[GW (G0W0@PBE)] orthorhombic Al2Ga2P3As (space group Amm2, #38), [001], [010] shear strain component = +5.4%: calculated VBM–CBM gap = 1.7 eV
[HSE06 hybrid DFT] tetragonal Li6SiWTe8 (space group P-42m, #111) (remark: doubtful: the gap is so narrow that the bands may be crossed or inverted): calculated VBM–CBM gap = 0.1 eV
[DFT (PBEsol)] InAlAs2 (space group F-43m): calculated VBM–CBM gap = 0.6 eV
[HSE06 hybrid DFT] trigonal SnZrSe4 (space group P-3m1, #164), using the ZrSnS4 cell parameters: calculated VBM–CBM gap = 0.5 eV
[PBE+D3(BJ)] rhombohedral ordered In0.2Ga0.8Sb (space group R3m, #160), ε_[0001] = -1.5%, uniaxial: calculated VBM–CBM gap = 0.0 eV
[HSE06@PBE] orthorhombic Zn2CdMgO4 (space group Amm2, #38), ε_[010] = -1.6%, uniaxial: calculated VBM–CBM gap = 2.3 eV
[DFT (PBE)] hP12-tungsten diboride, -0.5% (10-10) biaxial strain: calculated VBM–CBM gap = 0.0 eV [measured: unstrained WB2 (P63/mmc): band gap 0 eV (metallic, no gap)]
[PW91] Mg2Hg3Te5 (space group Imm2): calculated VBM–CBM gap = 0.4 eV
[PW91] rhombohedral ordered Sc0.5Ga0.5N (space group R-3m, #166), -0.5% (10-10) biaxial strain: calculated VBM–CBM gap = 1.5 eV
[HSE06@PBE] Al2PAs (space group R3m), +1.5% uniaxial strain along [11-20], other dimensions held: calculated VBM–CBM gap = 2.1 eV
[rev-vdW-DF2] 10H-carborundum (space group P3m1, #156), ε_[0001] = +2%, uniaxial: calculated VBM–CBM gap = 2.0 eV [measured: unstrained SiC (6H, P63mc): band gap 3.0 eV (298 K)]
[r2SCAN meta-GGA] Sr3MgCoO6 (space group R-3c), no spin: calculated VBM–CBM gap = 0.0 eV
[PBE0@PBE] tetragonal RbCs2F3 (space group I4/mmm, #139): calculated VBM–CBM gap = 7.9 eV
[vdW-DF-cx] Ba2TiSnO6 (space group P4/mmm), +3% uniaxial strain along [001]: calculated VBM–CBM gap = 1.9 eV
[PBE0@PBE] trigonal ordered MoS1.5Se0.5 (space group P3m1, #156), ε_[0001] = -1%, uniaxial: calculated VBM–CBM gap = 1.7 eV [measured: MoS1.5Se0.5 (alloy, P63/mmc): optical gap 1.79 eV (1 layer, photoluminescence)]
[optB88-vdW] rock-salt HfN (space group Fm-3m), -1.2% biaxial strain in the (001) plane: calculated VBM–CBM gap = 0.0 eV [measured: unstrained HfN (Fm-3m): band gap 0 eV (a metal, no gap)]